First-principles data

formula & symmetry & method & calculated E$_{g}$^dir [eV] & experiment \\
\hline
tetragonal bismuthyl bromide & P4/nmm & HSE06 hybrid DFT & 3.34 & smallest direct gap = 3.0 eV (293 K, optical absorption) \\
cubic dipotassium tetrafluorozincate & Fd$\bar{3}$m & r2SCAN meta-GGA & 5.64 & - \\
HgSnF6 & R-3 & HSE06 hybrid DFT & 4.52 & - \\
monoclinic zinc aluminum sulfide & P2$_{1}$/m & r²SCAN+rVV10 & 2.79 & - \\
rhombohedral CdPbF$_{6}$ & R$\bar{3}$ & HSE06 hybrid DFT & 4.30 & - \\
orthorhombic silver(I) sulfate & - & HSE06 hybrid DFT & 3.31 & - \\
monoclinic YNaCl$_{4}$ & P2/c & r²SCAN+rVV10 & 5.22 & - \\
orthorhombic Al$_{4}$As$_{2}$Se$_{3}$ & Imm2 & HSE06 hybrid DFT & 2.11 & - \\
vacancy-ordered double perovskite rubidium hexaiodoplatinate(IV) & - & HSE06 hybrid DFT & 1.05 & band gap = 1.33 eV (powder) \\
monoclinic Cs$_{3}$TeI & P2$_{1}$/m & r²SCAN+rVV10 & 1.82 & - \\
cubic Ca$_{3}$AsN & - & r²SCAN+rVV10 & 1.04 & - \\
rhombohedral AlZn$_{2}$AsO$_{6}$ & R3 & r2SCAN meta-GGA & 3.45 & - \\